Ge4OS3 (space group Pm, No. 6) | rev-vdW-DF2 | cell volume per atom: 19.8 Å³/atom
nitratine (sodium nitrate) | GW (G0W0 from PBEsol) | computed E_g: 7.15 eV
La2V2ZnGa8 (space group I4/mmm, No. 139) | DFT-PBE | largest atomic spin magnetic moment: 1.350 Bohr magnetons
ZrGeSiO6 (space group P2, No. 3) | DFT-PBE (remark: doubtful) | hole effective mass (harmonic mean over directions): 2.658 m₀
WMoS4 (space group P-6m2), +3% biaxial strain in the (0001) plane, other dimensions held | PBE+D3(BJ) (remark: without LO-TO splitting) | highest optical phonon frequency at Γ: 452 cm⁻¹
InGaAl2N4 (space group P-6m2), at 4 GPa | r2SCAN+D3(BJ)-ATM+SOC | computed E_g (direct): 2.329 eV
Lu2InGaO6 (space group P-6m2, No. 187) | MACE-MPA-0 (machine-learned potential) | lowest q = 0 optical phonon frequency ν_opt (minus sign if imaginary): -45.68 cm⁻¹
Cu2Sc3GaO8 (space group R-3m, No. 166), +3% (11-20) biaxial strain | DFT-r2SCAN | cell volume per atom: 11.8 Å³/atom
SbGaNAs (space group Pm, No. 6) | PET-OMat-S (machine-learned potential) (remark: without LO-TO splitting) | highest optical phonon frequency at Γ: 703 cm⁻¹
CuRu2P2I2 (space group F-43m, No. 216), [111] axis strained uniaxially by +0.5% | DFT-PBE (remark: doubtful) | σ (uniaxial, tension positive): 0.413 GPa
La2CoSnO6 (space group P4/mmm, No. 123), at 6 GPa | DFT-PBEsol (remark: doubtful) | magnetic moment per atom: 0.05 μB/atom
rock-salt sodium chloride (space group Fm-3m, No. 225), [001] axis strained uniaxially by +1% | DFT-PBE | computed E_g: 5.16 eV [expt.: unstrained NaCl (Fm-3m): band gap 8.8 eV (single crystal, approximate, from Wannier-Mott exciton series limit)]
Si2GeSn (space group P-4m2, No. 115), -2% (001) biaxial strain | DFT-PBEsol | ε_⊥ (normal to the (001) plane): 1.634 %
Mn3Ir (space group P63/mmc, No. 194), [1-100] axis strained uniaxially by +4.5% | DFT-r2SCAN | density of states N(E) averaged over approximately E_F ± 0.2 eV: 1.054 states/eV per atom
SnSiO4 (space group I41md), on the lattice of GeSiO4 | DFT-PBE | computed E_g (direct): 4.168 eV
PtHgIn (space group P3m1, No. 156), -1.2% (0001) biaxial strain | DFT-PBEsol | density of states N(E) averaged over approximately E_F ± 0.2 eV: 0.394 states/eV per atom | strain energy per atom: 2.417 meV per atom | mean biaxial stress (tension positive): -1.472 GPa
iron (space group P4132, No. 213) | DFT-PBEsol | cell volume per atom: 10.8 Å³/atom [expt.: Fe (Im-3m): volume 11.70 Å³/atom (8 K, diffraction)]
ZrHfP2Cl2, two-dimensional (2D) nanosheet | DFT-HSE06 | computed E_g (direct): 2.930 eV
Cs2ZrBr3I3 (space group R3m, No. 160), +3% (0001) biaxial strain | HSE06@PBE | computed E_g (direct): 3.417 eV
tin triphosphide (space group R-3m, No. 166), at 4 GPa | DFT-r2SCAN | cell volume per atom: 19.7 Å³/atom [expt.: SnP3 (R-3m) at ambient pressure: volume 20.65 Å³/atom (diffraction)]
KNO3 (space group R3m), +2% uniaxial strain along [1-100] | DFT-PBE | mean ε_trans: -0.735 %
LiMoN2 (space group R-3m, No. 166), with the lattice vectors of LiMoO2 | LAK | density of states N(E) averaged over approximately E_F ± 0.2 eV: 0.363 states/eV per atom | average Fermi velocity: 4.561 10⁵ m/s
iridium ditelluride (space group P-3m1, No. 164), [11-20] axis strained uniaxially by +0.75% | PBE+D3(BJ) | cell volume per atom: 23.7 Å³/atom [expt.: unstrained IrTe2 (C2): volume 23.77 Å³/atom (100 K, diffraction)]
Hf2Au (space group I4/mmm), +4.5% biaxial strain in the (001) plane, other dimensions held | revPBE | lowest q = 0 optical phonon frequency ν_opt (minus sign if imaginary): 60.25 cm⁻¹